Calculated properties

formula & space group & observed & theory & elastic constant C$_{33}$ [GPa] & elastic constant C$_{44}$ [GPa] & elastic constant C$_{66}$ [GPa] \\
\hline
α-tungsten carbide & - & C33 972 GPa (single crystal), C44 328 GPa (single crystal) & LAK & 1003 & 311 & 256 \\
manganese metasilicate clinopyroxene & - & - & r2SCAN0 & 125 & 61.0 & 59.9 \\
antifluorite Mg2Ge & Fm-3m & C44 47 GPa (single crystal, 298 K, adiabatic) & PBE+D3 & 117 & 47.0 & 47.0 \\
CaB3O3(OH)5·4H2O & P21/c & - & r2SCAN+rVV10 & 57.0 & 22.8 & 14.2 \\
spodumene (LiAlSi$_2$O$_6$) & - & - & r2SCANh & 293 & 106 & 85.7 \\
β-brass (CuZn) & Pm-3m, cubic & C44 82.4 GPa (single crystal) & AM05 & 145 & 99.4 & 99.4 \\
ZrGeO4 & I41/a & - & BEEF-vdW & 265 & 65.9 & 99.1 \\
MnP-type cobalt monophosphide & - & - & HSE06+D3 & 364 & 125 & 149 \\
rhombohedral Bi2Te3 & R-3m & C33 47.68 GPa (single crystal, 300 K, sound velocity), C44 27.38 GPa (single crystal, 300 K, sound velocity), C66 23.35 GPa (single crystal, 300 K, sound velocity) & r2SCAN+rVV10 & 32.2 & 19.5 & 25.6 \\
rutile manganese(II) fluoride & - & C33 165.3 GPa (295 K, average of earlier room-temperature measurements), C44 30.9 GPa (rutile, single crystal, resonance frequency), C66 74.42 GPa (single crystal, 200 K, ultrasonic velocity) & optB88-vdW & 157 & 25.9 & 66.7 \\
Ti3SiC2 & P63/mmc & - & revPBE+D3 & 396 & 184 & 153 \\
rutile titanium dioxide & - & C33 480 GPa (rutile, 298 K), C44 124.43 GPa (rutile, single crystal, 298 K), C66 194.77 GPa (rutile, single crystal, 298 K) & r2SCAN+D4 & 522 & 130 & 242 \\
body-centered cubic niobium & - & C44 29 GPa (bcc) & MS2 & 256 & 13.3 & 13.3 \\
Nb$_4$AlC$_3$ MAX phase & - & - & MS2 & 362 & 172 & 158 \\
fluorite thorium dioxide & - & C44 79.48 GPa (fluorite, single crystal, 300 K, time-domain Brillouin scattering) & vdW-DF2 & 324 & 63.0 & 63.0 \\
YAlO3 & Pnma & - & revPBE & 340 & 125 & 148 \\
CsCl-type LaAg & Pm-3m & C44 20.9 GPa (270 K, elastic constant measurement) & revPBE & 58.3 & 21.0 & 21.0 \\
rhombohedral dicalcium nitride & R-3m, rhombohedral & - & vdW-DF2 & 53.1 & 3.4 & 35.9 \\
hexagonal close-packed magnesium & - & C33 58.7 GPa (hexagonal, single crystal), C44 16.4 GPa (hcp, single crystal, 300 K), C66 16.8 GPa ((C11-C12)/2 from experimental constants quoted from the AIP Handbook) & optB88-vdW & 56.4 & 16.1 & 16.5 \\
B2 MgAg & Pm-3m, cubic & C44 49.4 GPa (beta', single crystal, 200 K) & r2SCANh & 85.6 & 53.2 & 53.2 \\
zinc-blende AlAs & F-43m & C44 57.2 GPa (zinc blende, 300 K) & optB88-vdW & 106 & 53.8 & 53.8 \\
cobalt triphosphide skutterudite & - & - & LAK & 296 & 120 & 120 \\
alpha-NbO2 & I41/a & C33 388 GPa (single crystal, 293 K), C44 94 GPa (low-temperature phase (distorted rutile), single crystal, low temperature), C66 57 GPa (295 K, ultrasonic velocities) & r2SCANh & 408 & 95.0 & 58.9 \\
fluorite cadmium fluoride & - & C44 22 GPa (fluorite, single crystal, 295 K) & vdW-DF3-opt2 & 178 & 20.4 & 20.4 \\